Simulation summary

Within PBE+D3(BJ), hexagonal CsMgCl3 (space group No. 194) is found to have a theoretical bandgap of 5.1 eV. In experiments on it, the band gap is 8.5 eV.

Within PBE, MnS (space group No. 225) is found to have a net magnetic moment μ of 1.9 μB/atom.

The (110) surface of Fe3Co2Ni (space group P4/mmm) (6.1 Å film) was studied in PBEsol, where its density of states within about 0.2 eV of the Fermi energy equals 0.751 states/eV per atom and its maximum local spin moment equals 2.988 μB.

A Pb dopant on a Bi site (site 3 of 3) in PtBi2 (space group No. 157) (5.56% Pb-doped) was studied in PBE, where its density of states within about 0.4 eV of the Fermi energy equals 0.434 states/eV per atom.